First-principles data

crystal & space group & case & method & calculated E_gap [eV] & lab value \\
\hline
wurtzite CdTe & P63mc, no. 186 & (10-10) face, film 15.8 angstroms in thickness & LDA & 1.1 & CdTe (P63mc): band gap = 1.47 eV (film, UV-Vis absorption) \\
Ti8Zn & I4/mmm, no. 139 & - & r2SCAN & 0.0 & - \\
double perovskite La2NiPtO6 & - & - & PBEsol & 0.7 & - \\
Sn2GeSe3 & P3m1 & (11-20) surface, 6.2 Å film & PBEsol & 0.3 & - \\
CaCu2As2 & P4/nmm & (100) surface, 6.2 Å film & HSE06 & 0.0 & - \\
NbIr & P4/mmm, no. 123 & (101) face, film 4.6 angstroms in thickness & HISS & 0.0 & bulk NbIr (phase not stated): band gap = 0 eV (a metal, no gap) \\
Ba2CoNiGa4 & P-1, no. 2 & - & HSE06 & 0.0 & - \\
Au2Cu & I4/mmm, no. 139 & - & HSE06 & 0.0 & - \\
FeCo4Ni8 & C2/m, no. 12 & (001) face, film 10.1 angstroms in thickness & PBEsol & 0.0 & - \\
TaPt2Ni & Pmmn, no. 59 & (100) face, film 6.6 angstroms in thickness & r2SCAN+rVV10 & 0.0 & - \\
NiAg2Zn5 & I4/mmm, no. 139 & - & HSE06 & 0.0 & - \\
LaYAgCu & P4mm, no. 99 & - & PBEsol & 0.0 & - \\